Calculated properties

Calculations on KMgBO3 [P63/mmc] with PBEsol yield an electron band mass of 0.45 mₑ.
With MACE-MPA-0+D3(BJ) (machine-learned potential), we obtain for K₂CaH₂Br₂ [P4/mmm, #123] a single-crystal elastic constant C11 of 45.34 GPa, a single-crystal elastic constant C12 of 15.96 GPa, a single-crystal elastic constant C13 of 0.72 GPa, a single-crystal elastic constant C33 of 24.64 GPa and a single-crystal elastic constant C44 of -0.10 GPa.
Calculations on Au [I4/mmm, #139] with PET-OMat-S (machine-learned potential) (remark: doubtful: it relaxed to a cell whose proportions differ from the given one's by over 8%) yield a Voigt–Reuss–Hill shear modulus of 13.19 GPa, a VRH Young's modulus of 38.35 GPa, a single-crystal elastic constant C11 of 137.7 GPa, a single-crystal elastic constant C12 of 137.0 GPa, a single-crystal elastic constant C13 of 139.2 GPa and a single-crystal elastic constant C33 of 147.2 GPa. In the lab, Au (Fm-3m) shows a shear modulus of 27 GPa and a Young's modulus of 82.7 GPa (wrought).
Calculations on HfTaB₂ [P4/mmm, #123] with r2SCAN yield an enthalpy of formation of -0.61 eV atom⁻¹.